Computed values

* UAsTe [P4/nmm]: r²SCAN K_0 68 GPa
* K6H4ClF [C2/m]: HSE06 average volume per atom 23.9 Å³ per atom
* LiLuNiPb [F-43m], +1.5% biaxial strain in the (001) plane: MACE-MPA-0+D3(BJ) (machine-learned potential) average volume per atom 16.9 Å³ per atom
* Mn₂Co₃Si [P6₃/mmc]: r²SCAN formation energy -0.29 eV per atom
* y-Y₂Si₂O₇, +4.5% shear strain between [001] and [010]: r²SCAN conduction-band effective mass 0.49 m_0
* Rb₂Ge₃Te₅ [C2/m]: HSE06 (remark: doubtful: the gap is so narrow that the bands may be inverted) conduction-band effective mass 0.23 m_0
* Ta₃NbW₂Co₂ [Pmm2]: MACE-MPA-0 (machine-learned potential) Voigt–Reuss–Hill shear modulus 72.08 GPa, E_VRH 195.6 GPa, Poisson's ratio (Hill) 0.357, polycrystalline longitudinal sound velocity 4.672 km/s, transverse elastic wave velocity in the polycrystal 2.205 km/s, Debye temperature derived from elastic moduli 295.0 K
* cubic Hf3N4 [I-43d], +2.4% uniaxial strain along [111]: HSE06 computed E_gap 1.96 eV [lab value: unstrained Hf3N4 (I-43d): band gap = 2.05 eV (soft X-ray absorption and emission spectroscopy)]
* CsNaBr₂ [P4/nmm], +1.5% biaxial strain in the (001) plane: r²SCAN energy relative to the unstrained structure 1.818 meV/atom, mean in-plane stress (negative in compression) 0.521 GPa
* Mg₂CdI₆ [C2/m]: rMS-RPBEl (remark: doubtful: it includes the strain energy of another functional's geometry) formation energy -0.88 eV per atom
* TaMnAl₂ [P4/mmm]: HSE06 (remark: doubtful: it relaxed to a cell whose proportions differ from the given one's by over 8%) average volume per atom 15.8 Å³ per atom
* Ru₃Co [Pmm2]: GGA-PBEsol mean density of states in a window of roughly ±0.2 eV centred on E_F 1.023 states/eV per atom, average v_F 3.795 10⁵ m/s, spin polarization near E_F 2.45 %, largest local spin magnetic moment μ_spin 0.376 μ_B